Simulation summary

* Mg12Cd4Se15 (I-43m): r²SCAN formation energy -1.24 eV per atom
* TiO2 (Pbca): r²SCAN formation energy -3.28 eV per atom; vs experiment: TiO2 (P42/mnm): formation enthalpy -943.9 kJ/mol (298 K, CODATA review of thermochemical data)